First-principles data

When InGaSTe in Fmmm (at 3 GPa) is calculated with DFT (r2SCAN) (remark: doubtful: the k-mesh, or the interpolation on it, may be too coarse), the cell parameter a is 6.848 Å, the lattice parameter b is 10.57 Å, the c is 11.14 Å, the volumetric mass density is 5.666 g/cm³, the avg. NN distance rNN is 2.749 Å and the shortest Ga–neighbor distance in the first coordination shell is 3.219 Å.
We ran DFT-PBE on Sc3Ga2AlN6 in P3m1, #156 and found that its cell parameter a is 3.359 Å, its c is 15.98 Å, its volumetric mass density is 4.099 g/cm³, its avg. NN distance rNN is 1.996 Å, its shortest N–neighbor distance in the first coordination shell is 1.913 Å and its longest center-to-vertex distance in the N coordination polyhedron is 2.152 Å.
When LaPd2P2 in I4/mmm, #139 (+3.6% biaxial strain in the (001) plane) is calculated with DFT-PBEsol, the cell parameter a is 4.306 Å, the c is 9.526 Å, the volumetric mass density is 7.778 g/cm³, the avg. NN distance rNN is 2.539 Å, the shortest Pd–neighbor distance in the first coordination shell is 2.493 Å and the longest center-to-vertex distance in the Pd coordination polyhedron is 2.493 Å. Experiment gives unstrained LaPd2P2 (I4/mmm) a = 4.188, c = 9.857 Å.
When PtNiSi2 in Pmn21, #31 (-1% biaxial strain in the (001) plane) is calculated with DFT-PBE, the cell parameter a is 3.470 Å, the lattice parameter b is 5.356 Å, the c is 5.915 Å, the volumetric mass density is 9.363 g/cm³, the avg. NN distance rNN is 2.362 Å and the shortest Pt–neighbor distance in the first coordination shell is 2.356 Å.
When SnSi5Ge6 in P3m1 (-3% biaxial strain in the (0001) plane) is calculated with DFT-PBEsol, the cell parameter a is 3.843 Å, the c is 19.99 Å, the volumetric mass density is 4.512 g/cm³, the avg. NN distance rNN is 2.383 Å, the shortest Sn–neighbor distance in the first coordination shell is 2.533 Å and the longest center-to-vertex distance in the Sn coordination polyhedron is 2.628 Å.
We ran PBE+D3(BJ) on ordered W0.75Mo0.25S2 in P-6m2, #187 and found that its cell parameter a is 3.152 Å, its c is 24.23 Å, its volumetric mass density is 7.199 g/cm³, its avg. NN distance rNN is 2.405 Å, its shortest S–neighbor distance in the first coordination shell is 2.399 Å and its longest center-to-vertex distance in the S coordination polyhedron is 2.407 Å.
We ran DFT (r2SCAN) on ordered PbS0.375Se0.625 in Pm, #6 and found that its cell parameter a is 4.329 Å, its lattice parameter b is 8.619 Å, its c is 12.23 Å, its volumetric mass density is 7.818 g/cm³, its avg. NN distance rNN is 2.984 Å and its β (conventional cell) is 90.03 degrees.
When ordered CdS0.75Te0.25 in Amm2, #38 is calculated with DFT-PBE, the cell parameter a is 4.319 Å, the lattice parameter b is 8.646 Å, the c is 12.19 Å, the volumetric mass density is 4.912 g/cm³, the avg. NN distance rNN is 2.607 Å and the shortest S–neighbor distance in the first coordination shell is 2.558 Å.
When tetragonal ZrOS in P4/nmm (-2.4% biaxial strain in the (110) plane) is calculated with DFT (r2SCAN), the cell parameter a is 3.591 Å, the c is 6.223 Å, the volumetric mass density is 5.768 g/cm³, the avg. NN distance rNN is 2.343 Å, the shortest S–neighbor distance in the first coordination shell is 2.678 Å and the longest center-to-vertex distance in the S coordination polyhedron is 3.042 Å. Experimentally, unstrained ZrOS (cubic, P213) has a density of 4.87 g/cm³.
We ran DFT-PBEsol on ordered AlP0.2As0.8 in I-4m2, #119 and found that its cell parameter a is 3.990 Å, its c is 28.15 Å, its volumetric mass density is 3.450 g/cm³ and its avg. NN distance rNN is 2.436 Å.
We ran DFT-PBEsol on ordered HfSi0.5Ge1.5N4 in Cm, #8 and found that its cell parameter a is 10.28 Å, its lattice parameter b is 5.948 Å, its c is 6.022 Å, its volumetric mass density is 7.815 g/cm³, its avg. NN distance rNN is 1.935 Å and its β (conventional cell) is 124.4 degrees.
When Ta3Nb2VN6 in Pm (-3% biaxial strain in the (100) plane) is calculated with DFT-PBE, the cell parameter a is 5.916 Å, the lattice parameter b is 2.845 Å, the c is 7.405 Å, the volumetric mass density is 11.75 g/cm³, the avg. NN distance rNN is 2.131 Å and the shortest Nb–neighbor distance in the first coordination shell is 2.139 Å.
We ran PBE+D3(BJ) on ordered MoS0.5Se1.5 in P3m1, #156 and found that its cell parameter a is 3.244 Å, its c is 12.56 Å, its volumetric mass density is 6.685 g/cm³ and its avg. NN distance rNN is 2.486 Å.
We ran DFT-PBE on B4SbP3 in P-43m and found that its cell parameter a is 4.731 Å, its volumetric mass density is 4.045 g/cm³, its avg. NN distance rNN is 2.030 Å, its shortest B–neighbor distance in the first coordination shell is 2.008 Å and its longest center-to-vertex distance in the B coordination polyhedron is 2.183 Å.
We ran DFT-PBEsol on GaAlNAs in P3m1 (-2% biaxial strain in the (0001) plane) and found that its cell parameter a is 3.450 Å, its c is 6.062 Å, its volumetric mass density is 4.933 g/cm³, its avg. NN distance rNN is 2.074 Å, its shortest As–neighbor distance in the first coordination shell is 2.315 Å and its longest center-to-vertex distance in the As coordination polyhedron is 2.484 Å.
We ran DFT (r2SCAN) on Cu3PSe4 in Pmn21 (-0.5% biaxial strain in the (100) plane) and found that its cell parameter a is 7.709 Å, its lattice parameter b is 6.634 Å, its c is 6.343 Å, its volumetric mass density is 5.503 g/cm³, its avg. NN distance rNN is 2.310 Å and its shortest Se–neighbor distance in the first coordination shell is 2.255 Å. In the lab, Cu3PSe4 (enargite, orthorhombic, Pmn21) shows a = 7.697, b = 6.661, c = 6.381 Å (powder XRD with Rietveld refinement, on the paper's own axes).